Calculated properties

Q: What does MACE-MPA-0 (machine-learned potential) give for ordered In$_{0.5}$Al$_{0.5}$P$_{0.75}$As$_{0.25}$ (No. 38)?
A: The volume is 24.1 Å³/atom.

Q: What does MACE-MPA-0 (machine-learned potential) give for YGaO$_{3}$ (No. 161)?
A: The volume is 11.8 Å³/atom.

Q: What does r2SCAN give for Ti$_{3}$Cr$_{2}$N$_{5}$ (No. 12)?
A: The volume is 9.2 Å³/atom.

Task: estimate the rev-vdW-DF2 result for ordered BiSeI$_{0.5}$Br$_{0.5}$ (No. 31).
Answer: volume 32.5 Å³/atom

In the lab, TiSe (Pnma) shows a volume of 17.56 Å³/atom (diffraction).
Task: estimate the SevenNet-0 (machine-learned potential) result for TiSe (No. 62).
Answer: volume 17.6 Å³/atom

Task: estimate the PBEsol result for ordered Zr$_{0.5}$Ti$_{0.5}$N (No. 12).
Answer: volume 10.6 Å³/atom

In the lab, YAl2Si2 (P-3m1) shows a volume of 20.06 Å³/atom (diffraction).
Q: What does PBEsol give for YAl$_{2}$Si$_{2}$ (No. 164)?
A: The volume is 19.6 Å³/atom.

Experimentally, Bi2Te3 (R-3m) has a volume of 33.95 Å³/atom (diffraction).
Q: What does PBE+D3(BJ) give for Bi$_{2}$Te$_{3}$ (No. 166)?
A: The volume is 33.6 Å³/atom.

Task: estimate the MACE-MPA-0 (machine-learned potential) result for ordered LiMgAs$_{0.5}$P$_{0.5}$ (No. 115).
Answer: volume 19.0 Å³/atom

Task: estimate the PET-OMat-S (machine-learned potential) result for Co$_{2}$NiPtSi$_{8}$ (No. 10).
Answer: volume 13.7 Å³/atom

Task: estimate the WC result for Al3GaN4 (P-43m).
Answer: volume 10.8 Å³/atom

Task: estimate the PBE result for CrNiTe$_{2}$ (No. 44).
Answer: volume 20.3 Å³/atom

Q: What does PBE give for SiWN$_{2}$ (No. 156)?
A: The volume is 10.6 Å³/atom.

Experiment gives TaTe2 (C2/m) a volume of 26.32 Å³/atom (diffraction).
Q: What does PBE+D3(BJ) give for TaTe$_{2}$ (No. 194)?
A: The volume is 25.3 Å³/atom.

Task: estimate the r²SCAN+D3(BJ) result for ordered In$_{0.5}$Ga$_{0.25}$Sc$_{0.125}$Al$_{0.125}$N (No. 5).
Answer: volume 13.5 Å³/atom

In the lab, BP (F-43m) shows a volume of 11.68 Å³/atom (diffraction).
Task: estimate the PBE result for zinc-blende BP (No. 216).
Answer: volume 11.7 Å³/atom